First-principles data

V$_{2}$Au$_{6}$AlC (P2/m) (compare: mixture) was studied in RPBE, where its RPBE band gap equals 0.00 eV.
C54 TiGe$_{2}$ (Fddd) (compare: elements) was studied in RPBE, where its RPBE band gap equals 0.00 eV. In experiments on it, the band gap is 0 eV (metallic, no gap).
Within RPBE, Mo$_{2}$MnB$_{4}$ (Immm) (compare: mixture) is found to have a RPBE band gap of 0.00 eV.
Within RPBE, pyrite-type MgO$_{2}$ (compare: mixture) is found to have a RPBE band gap of 3.81 eV. As measured, MgO2 (Pa-3) has an optical gap of 4.41 eV (nanostructure, UV-Vis absorption).